Computed values

formula, symmetry, system, theory, remark, result, observed
CuAlNCl, R3m, -, PBEsol, -, average volume per atom 15.6 Å^3/atom, -
trigonal Ge9Si4Sn3, P3m1, -, PBEsol, -, lattice parameter a 4.077 Å; c-axis lattice parameter 26.78 Å; density ρ 4.832 g cm⁻³; average nearest-neighbor distance 2.460 Å, -
trigonal SSeSn, P-3m1, "biaxial ε_∥ = +1.5%, (0001) plane", PET-MAD-S 1.6+D3(BJ) (machine-learned potential), without LO-TO splitting, highest optical phonon frequency at Γ 329 cm⁻¹, -
rhombohedral C8GeSn, R3m, -, GFN1-xTB (tight binding), -, elastic constant C33 526.0 GPa; elastic constant C44 58.66 GPa; Poisson's ratio (Voigt–Reuss–Hill average) 0.318; longitudinal sound velocity v_l (polycrystalline) 8.747 km/s; aggregate shear-wave velocity V_S 4.517 km/s; elastic-constant Debye temperature T_D 741.5 K, -
hexagonal AlGaIn2S6, P-6m2, pressure: 4 GPa, PBEsol, -, ΔV/V -4.280 %, -
orthorhombic HMoTi, Amm2, "biaxial ε_∥ = -1.6%, (001) plane", PBEsol, -, lattice parameter a 4.066 Å; b-axis length 3.328 Å; c-axis lattice parameter 4.937 Å; density ρ 7.199 g cm⁻³; average nearest-neighbor distance 1.901 Å; minimum first-shell coordination distance d_min of H 1.786 Å, -
cubic strontium titanium oxide, Pm-3m, -, PBEsol, without LO-TO splitting, highest optical phonon frequency at Γ 533 cm⁻¹, "highest zone-centre phonon 546 cm⁻¹ (cubic perovskite, earlier experimental reports)"
tetragonal titania (TiO2), P42/nmc, -, AM05, -, average volume per atom 9.7 Å^3/atom, TiO2 (P42/mnm): volume 10.41 Å³/atom (diffraction)
calcite-type indium orthoborate, -, "biaxial ε_∥ = -1.5%, (0001) plane", PBEsol, without LO-TO splitting, highest optical phonon frequency at Γ 1245 cm⁻¹, -
t-selenium, -, -, LDA, doubtful: it relaxed to a cell whose proportions differ from the given one's by over 8%, elastic constant C33 116.7 GPa; elastic constant C44 49.32 GPa; Poisson's ratio (Voigt–Reuss–Hill average) 0.226, "C33 83.6 GPa (at room temperature, on a single crystal), C44 18.3 GPa (single crystal), Poisson's ratio 0.27 (from measured elastic constants, ultrasonic)"
WTe2, -, sheet, SCAN, -, ionization potential (IP) 4.81 eV, -
wurtzite aluminium phosphide, P63mc, -, r²SCAN, -, "orientationally averaged electronic relative permittivity ε_r,∞ 7.376", "AlP (zincblende, F-43m): electronic permittivity 7.6 (300 K)"
tetragonal Al2GaN4Sc, P-42m, pressure: 10 GPa, PBEsol, -, static dielectric constant ε_0 9.9, -
Gd2Mo2O7, Fd-3m, -0.5% uniaxial strain along [001], PBEsol, -, electronic DOS in a window of about ±0.4 eV centered on the Fermi energy 0.473 states/eV per atom; near-E_F spin polarization 18.79 %; highest spin moment of any atom 6.796 μB; energy relative to the unstrained structure 0.238 meV per atom; uniaxial stress σ (positive in tension) -1.081 GPa, "unstrained Gd2Mo2O7 (Fd-3m): ordered moment 5.7 μB (for Gd, 1.7 K, neutron powder diffraction)"
orthorhombic GeSi3Ta2, Amm2, -, BLYP, -, lowest ω_opt(Γ) (< 0 if imaginary) 104.2 cm⁻¹, -
hcp Mg, P63/mmc, at 1.5 GPa, PW91, doubtful, electronic DOS in a window of about ±0.2 eV centered on the Fermi energy 0.368 states/eV per atom, -
orthorhombic HfO8Si2Zr, C222, with the lattice vectors of HfZrTi2O8, PBEsol, doubtful, direction-averaged hole mass m_h (harmonic mean) 6.936 m_e, -
orthorhombic Al2GaO6Sc, Imm2, -, SevenNet-l3i5 (machine-learned potential), doubtful: the cell is unstable against strain in DFT, G_H 59.60 GPa; Young's modulus (Voigt–Reuss–Hill average) 162.1 GPa; Poisson's ratio (Voigt–Reuss–Hill average) 0.360; longitudinal sound velocity v_l (polycrystalline) 7.712 km/s; aggregate shear-wave velocity V_S 3.610 km/s; elastic-constant Debye temperature T_D 569.1 K, -
GeSi3O8, C2/m, +1% biaxial strain in the (010) plane, r²SCAN, -, "direction-averaged hole mass m_h (harmonic mean) 1.297 m_e; energy relative to the unstrained structure 2.257 meV per atom; average in-plane normal stress (+ tensile, − compressive) 4.875 GPa", -
rhombohedral Mn2O6SnZr, R3, -, LDA+U, -, magnetic moment per atom 0.00 Bohr magnetons per atom, -
orthorhombic C2TaW, Pmm2, -, r²SCAN, -, lattice parameter a 2.857 Å; b-axis length 2.979 Å; c-axis lattice parameter 5.160 Å; density ρ 14.70 g cm⁻³; average nearest-neighbor distance 2.216 Å, -
cubic BST50 (BaSrTi2O6), Fm-3m, "ε = +1.6% along [001], all other strain components zero", PBE, -, average nearest-neighbor distance 2.164 Å; minimum first-shell coordination distance d_min of O 1.992 Å; distance from oxygen to the furthest atom in its first coordination sphere 2.024 Å, -
KCa4AsO3, P-6m2, -, PBEsol, -, m_e* 0.36 m_e, -
monoclinic HfMoN, Pm, -, PET-OMat-S (machine-learned potential), -, G_H 115.4 GPa; Young's modulus (Voigt–Reuss–Hill average) 295.4 GPa; Poisson's ratio (Voigt–Reuss–Hill average) 0.280; longitudinal sound velocity v_l (polycrystalline) 5.679 km/s; aggregate shear-wave velocity V_S 3.142 km/s; elastic-constant Debye temperature T_D 436.0 K, -
hexagonal SeTeW, P-6m2, "biaxial ε_∥ = +0.5%, (0001) plane", LDA (VWN), -, calculated band-gap energy 0.59 eV, -
monoclinic FI2NiV, C2/m, -, MACE-MPA-0 (machine-learned potential), doubtful: it relaxed to a cell whose proportions differ from the given one's by over 8%, G_H 14.64 GPa; Young's modulus (Voigt–Reuss–Hill average) 38.94 GPa; frequency of the highest optical mode at Γ in the computed cell 409.5 cm⁻¹, -
SnSiGe2, Cm, -1% biaxial strain in the (001) plane, WC, -, average volume per atom 24.8 Å^3/atom, -
half-Heusler MnPtSn, F-43m, at 12 GPa, MACE-MPA-0 (machine-learned potential), without LO-TO splitting, highest optical phonon frequency at Γ 188 cm⁻¹, -
monoclinic As2Cr2I2V, C2/m, "biaxial ε_∥ = -1%, (001) plane", PBEsol, -, lattice parameter a 13.33 Å; b-axis length 3.763 Å; c-axis lattice parameter 6.814 Å; density ρ 5.985 g cm⁻³; average nearest-neighbor distance 2.538 Å; minimum first-shell coordination distance d_min of As 2.433 Å, -
PtCoO2, R-3m, -, PBEsol, -, lattice parameter a 2.808 Å; c-axis lattice parameter 17.74 Å; density ρ 11.76 g cm⁻³; average nearest-neighbor distance 1.913 Å, "a = 2.82, c = 17.8 Å (delafossite)"
orthorhombic NiPtSi2, Pmc21, shear strain of +3% between the [100] and [010] directions, PET-OMAD-S (machine-learned potential), -, energy relative to the unstrained structure 3.725 meV per atom; τ 2.990 GPa, -
h-boron nitride, P63/mmc, "biaxial ε_∥ = -1.5%, (0001) plane", PBE+rVV10L, -, "energy relative to the unstrained structure 14.41 meV per atom; average in-plane normal stress (+ tensile, − compressive) -16.69 GPa", -